HSE run on NaNbO₃ (Fddd) finished: calculated E_g (direct) = 5.28 eV, calculated band gap including spin-orbit coupling = 5.15 eV, density = 4.13 g cm⁻³, energy relative to the most stable decomposition products = 66 meV atom⁻¹; vs lab value: NaNbO3 (Pbcm): smallest direct gap = 4.45 eV (295 K, spectroscopic ellipsometry), band gap = 3.48 eV, density = 4.57 g/cm³ (theoretical (X-ray) density)
HSE run on Ca2PbSnSi2O10 (P-1) finished: calculated E_g (direct) = 4.14 eV
HSE run on Cd₆SnSe₄S₄ (P4̄2m) finished: calculated E_g (direct) = 1.85 eV
r2SCAN+rVV10 run on MgBeSe₂ (I4̄2d) finished: calculated E_g (direct) = 3.17 eV